formula	space group	system	experimental value	theory	lattice parameter along the a axis [Å]	lattice parameter c [Å]	mass per unit volume [g/cm³]	mean nearest-neighbour (NN) spacing [Å]	minimum first-shell distance around O [Å]	maximum distance from O to its first-shell neighbors [Å]
h-tungstia	P6/mmm	at 20 GPa	WO3 (P6/mmm) at ambient pressure: a = 7.298, c = 3.899 Å (diffraction); WO3 (monoclinic, P21/c) at ambient pressure: density 7.2 g/cm³	GGA-PBEsol	7.127	3.703	7.090	1.853	1.852	1.855